First-principles data

Calculations on pyrite-type magnesium ditelluride with PBE yield a calculated VBM–CBM gap of 1.12 eV. With GW (G₀W₀@r2SCAN), we obtain for Ca2Al2B4O11 in P-1, No. 2 (start: r²SCAN) a calculated VBM–CBM gap of 8.70 eV. With PBE, we obtain for Bi2Au3K3 in R-3m, No. 166 a calculated VBM–CBM gap of 0.95 eV. Measurements on SiS2 (Ibam) find a volume of 24.96 Å³/atom (diffraction). With r2SCAN+rVV10, we obtain for orthorhombic silicon disulfide an atomic volume of 24.3 Å³/atom. Measurements on YScO3 (perovskite, Pnma) find a density of 4.931 g/cm³ (from unit-cell volume). Calculations on yttrium scandate (YScO3) in C2/m, No. 12 with r²SCAN yield a density of 4.10 g/cm3, an energy above the lowest-energy combination of other phases of 139 meV per atom and an E_coh per atom of 7.06 eV per atom. Calculations on PbCs3F5 in P6_3mc, No. 186 with r²SCAN yield a density of 4.60 g/cm3, an energy above the lowest-energy combination of other phases of 42 meV per atom and an E_coh per atom of 3.76 eV per atom. Calculations on Cu9Li5S9 in R3m, No. 160 (spin-unpolarized) with r²SCAN yield an E_form of -0.65 eV per atom. In experiments on Ba3NiTa2O9 (P-3m1), the volume is 13.53 Å³/atom (diffraction). With r2SCAN+U, we obtain for barium nickel tantalate (Ba3NiTa2O9) in P-3m1, No. 164 an atomic volume of 13.6 Å³/atom. Calculations on MoTcF7 in Cmmm with r2SCAN+U yield an E_form of -2.52 eV per atom. In the lab, Ni2Hf (Fd-3m) shows a volume of 13.72 Å³/atom (diffraction). Calculations on C15 Ni2Hf in Fd-3m, No. 227 with r²SCAN yield an atomic volume of 13.5 Å³/atom. With r2SCAN+D4, we obtain for Ag3AsSe3 in R3c, No. 161 a density of 6.50 g/cm3 and an energy above the lowest-energy combination of other phases of 15 meV per atom. With PBE, we obtain for NbSiP in P4/nmm, No. 129 an E_form of -0.69 eV per atom. Calculations on Sr3SiH2 in Pnma with DD-r2SCANH with spin-orbit coupling yield a calculated VBM–CBM gap of 1.13 eV. With r2SCAN+rVV10, we obtain for BaPH in P2_1/m, No. 11 a net spin moment of 0.00 μB/atom. With r²SCAN, we obtain for Ba4O3I2 in Ibam an E_form of -2.56 eV per atom. With r2SCAN+rVV10, we obtain for LiZnSbO4 in Imma a modulus of rigidity (G) of 58 GPa and a Young's modulus of elasticity of 153 GPa. With r²SCAN, we obtain for TcO(SO4)·H2O in P-1, No. 2 a largest atomic magnetic moment of 1.48 μB, a magnetization of 0.00 T and an energy of the lowest non-ferromagnetic order relative to the ferromagnetic state of -100 meV per magnetic atom. Measurements on UCr2O6 (P-31m) find a volume of 11.07 Å³/atom (diffraction). Calculations on UCr2O6 in P-31m, No. 162 with r2SCAN+U yield an atomic volume of 11.1 Å³/atom. Calculations on BiSb2Br2 in C2/m, No. 12 with r2SCAN+rVV10 yield an E_form of -0.40 eV per atom. Calculations on Zn3LuCsSe5 in R3m, No. 160 with r²SCAN yield an E_form of -1.27 eV per atom. With r²SCAN, we obtain for YFeB2O6 in R32, No. 155 (bands: r2scan) a frontier d-band width W of 2.94 eV, a largest hopping integral in the frontier d bands of 0.255 eV and a spread in frontier d-orbital energies ε_d of 2.32 eV. Calculations on Cs2B6H6 in Fm-3m, No. 225 with r²SCAN yield a calculated minimum direct band gap of 4.70 eV. With r2SCAN+U, we obtain for K2MnO3 in Cmcm a largest atomic magnetic moment of 2.60 μB, a magnetization of 0.00 T and an energy of the lowest non-ferromagnetic order relative to the ferromagnetic state of -90 meV per magnetic atom. With PBE, we obtain for BiLa2LiO6 in P2_1/c, No. 14 a density of 6.91 g/cm3, an energy above the lowest-energy combination of other phases of 25 meV per atom and an E_coh per atom of 5.48 eV per atom.